DFT results

vdW-DF2 gives K2S5Sn2 (C2/c, no. 15) a lattice parameter a of 11.545 angstrom, a b lattice parameter of 7.895 angstrom, a lattice constant c of 11.990 angstrom and a crystallographic angle β of 107.83 degrees.

vdW-DF3-opt2 gives VAu2 (Cmcm) (remark: in its own antiferromagnetic order) a total magnetic moment per atom of 0.00 μ_B/atom.

When Ir2La (Fd-3m) is measured, a = 7.686 Å (C15 Cu2Mg type). BLYP predicts that cubic Laves phase Ir2La has a lattice parameter a of 7.884 angstrom.

PET-OMat, Reuss's bound at 300 K, on a structure that the potential relaxed and DFT didn't gives CrGe2LiO6 (P2_1/c, no. 14) a bulk modulus B_0 of 90 GPa.

In experiments on TbScO3 (Pnma), the volume is 12.39 Å³/atom (diffraction). r²SCAN+D4 predicts that TbScO3 (terbium scandate) (Pnma, no. 62) has a volume of 12.2 Å³ per atom.

r²SCANh gives tetragonal Mn2B (I4/mcm) (remark: in its own antiferromagnetic order) a total magnetic moment per atom of 0.00 μ_B/atom.

Experiment gives MgAg (Pm-3m) a formation enthalpy of -36.9 kJ/mol, or -0.191 eV per atom (at 273 K, by solution calorimetry). RPBE gives B2 MgAg (Pm-3m) an enthalpy of formation of -0.24 eV/atom.

Experiment gives Tl6SI4 (P4/mnc) a = 9.176, c = 9.588 Å (293 K, diffraction). r²SCAN+rVV10 predicts that Tl6SI4 (P4/mnc) has a lattice parameter a of 9.123 angstrom and a lattice constant c of 9.635 angstrom.

In the lab, Sb2Se3 (Pnma) shows a formation enthalpy of -30.5 kcal/mol (298 K, high-temperature calorimetry). HSE06+D3 gives orthorhombic antimony triselenide an enthalpy of formation of -0.28 eV/atom.

In the lab, Bi2Te3 (R-3m) shows a formation enthalpy of -77.38 kJ/mol (273 K, metal solution calorimetry). BLYP predicts that rhombohedral bismuth(III) telluride (remark: it relaxed far from the starting structure) has an enthalpy of formation of -0.23 eV/atom.

r²SCAN0 predicts that Ge2Na2Se6Zn (I4/mcm, no. 140) has a theoretical lowest direct bandgap of 3.51 eV.

Measurements on ScN (Fm-3m) find a formation enthalpy of -284.5 kJ/mol (single crystal, 298 K). PBE+D3 gives rock salt scandium mononitride (Fm-3m, no. 225) an enthalpy of formation of -2.07 eV/atom.

r²SCAN predicts that rock salt lanthanum monosulfide has a c33 of 201 GPa, a c44 of 23.8 GPa and a c66 of 23.8 GPa.

In the lab, CaO (Fm-3m) shows a Debye temperature of 654 K (lime, from elastic constants). r²SCAN0 predicts that CaO (quicklime) has a T_D of 690 K.

B3LYP predicts that Al3H3Mn2O14Si3 (P2_1/m, no. 11) has a theoretical lowest direct bandgap of 5.42 eV.

Experimentally, Al2Li3 (R-3m) has a = 4.482, c = 14.18 Å (powder X-ray diffraction). AM05 predicts that Al2Li3 (R-3m, no. 166) has a lattice parameter a of 4.435 angstrom and a lattice constant c of 13.984 angstrom.

In the lab, KMnF3 (Pm-3m) shows a shear modulus of 30.96 GPa (cubic perovskite, 298 K, Hill average of single-crystal elastic constants, ultrasonic pulse), a Poisson's ratio of 0.294 (cubic perovskite, 298 K, Hill average of single-crystal elastic constants, ultrasonic pulse), a C11 of 114.6 GPa (cubic, single crystal, Brillouin scattering) and a C12 of 39.7 GPa (perovskite, 293 K, sound velocity). GGA-PBE predicts that cubic perovskite potassium manganese trifluoride has a shear modulus (isotropic average) of 25.9 GPa, an isotropic Young's modulus of 67.8 GPa, an isotropic Poisson ratio ν of 0.309, a c11 of 99.9 GPa, a c12 of 38.7 GPa and a c13 of 38.7 GPa.

As measured, CSTi2 (P63/mmc) has a = 3.209, c = 11.21 Å (Ti4C2S2 type, 298 K). OFR2 predicts that CSTi2 MAX phase has a lattice parameter a of 3.188 angstrom and a lattice constant c of 11.192 angstrom.

HSE06 gives ordered Ba0.5Sr0.5TiO3 (Fm-3m, no. 225) an enthalpy of formation of -3.24 eV/atom.

SCAN predicts that In2S5Zn2 (R3m, no. 160) has an enthalpy of formation of -0.75 eV/atom.

Experiment gives B2Co3Lu (P6/mmm) a volume of 10.77 Å³/atom (diffraction). HSE06 gives B2Co3Lu (P6/mmm, no. 191) a volume of 10.9 Å³ per atom.

revPBE+D3 gives sulvanite copper niobium selenide (P-43m, no. 215) an enthalpy of formation of -0.33 eV/atom.

Measurements on NiI2 (R-3m) find an ordered moment of 1.6 μB (for Ni, at 4.2 K). rVV10 gives CdCl2-type NiI2 (R-3m) a spin magnetic moment of Ni of 1.24 Bohr magnetons.

When Fe (Im-3m) is measured, a = 2.87 Å (298 K). AM05 predicts that bcc iron (Im-3m, no. 229) has a lattice parameter a of 2.786 angstrom.